MS2 gives rock-salt titanium carbide (Fm-3m) a bulk modulus of 267 GPa. Measurements on TiC (Fm-3m) find a bulk modulus of 242 GPa (cubic, polycrystal, 293 K).
RPBE predicts that alpha-zirconium (P63/mmc) has a stiffness matrix element C33 of 158 GPa, a stiffness matrix element C44 of 28.6 GPa and a stiffness matrix element C66 of 41.4 GPa. When it is measured, the C33 is 164.8 GPa (hcp, single crystal, 298 K), the C44 is 32 GPa (single crystal, ultrasonic) and the C66 is 35.3 GPa (α, single crystal, 298 K).
r2SCAN with spin-orbit coupling, by independent particles and with the shift to HSE06's gap, at long wavelengths gives rynersonite (calcium metatantalate) (structure from r2SCAN relaxation) an optical index n of 2.07 and a double refraction of 0.0796.
DFT-PBEsol predicts that orthorhombic Rb4Ge(P2Se6)2 (Pca21) has a lattice parameter a of 14.407 angstrom, a lattice parameter b of 7.173 angstrom and a unit-cell edge length c of 24.145 angstrom. When it is measured, a = 14.188, b = 7.357, c = 24.291 Å (293 K, diffraction, on the paper's own axes).
DFT-r2SCAN predicts that cubic ScCo2 (Fd-3m) has a cohesive energy per atom of 4.75 eV/atom.
rVV10 predicts that rhombohedral NaBO2 (sodium metaborate) (R-3c) has a V/N of 10.9 Å^3/atom. Experiment gives it a volume of 11.08 Å³/atom (diffraction).
DFT-r2SCAN gives monoclinic KYbSiS4 (P21) a cohesive energy per atom of 4.27 eV/atom.
rVV10 predicts that orthorhombic GdNi (Cmcm) has a Gd spin magnetic moment ms of 6.97 Bohr magnetons and a Ni spin magnetic moment ms of 0.04 Bohr magnetons. Measurements on GdNi (Cmcm) find an ordered moment of 0.11 μB (orthorhombic CrB type, for Ni, 25 K, Ni L2).
r2SCAN0 gives ZrTe3O8 (Ia-3) a formation energy of -1.73 eV/atom.
B3LYP predicts that monoclinic NaB3O5 (sodium triborate) (P21/c) has a calculated minimum direct energy gap of 7.22 eV.
r2SCAN0 gives rhombohedral silver tantalate (R3c) (structure from r2SCAN relaxation) a calculated bandgap energy of 4.49 eV.
rev-vdW-DF2 predicts that rhombohedral titanium trifluoride has a lattice parameter a of 5.551 angstrom and a unit-cell edge length c of 13.598 angstrom. As measured, it has a = 5.434, c = 13.642 Å (diffraction).
PBE0 predicts that ZnAs (Pbca) (on the r2SCAN structure) has a calculated bandgap energy of 1.46 eV. Experimentally, it has a band gap of 0.9 eV (diffuse reflectance).
PBE+D3, Reuss's bound, as under hydrostatic pressure predicts that baddeleyite (zirconia) has a bulk modulus of 156 GPa. In the lab, ZrO2 (P21/c) shows a bulk modulus of 210 GPa (ZrO2 type, 7-coordinated).
PBE+U predicts that hexagonal BaV6O11 (P63/mmc) has a formation energy of -2.60 eV/atom.
DFT-PBEsol gives NaAsS2 (P21/c) a formation energy of -0.60 eV/atom.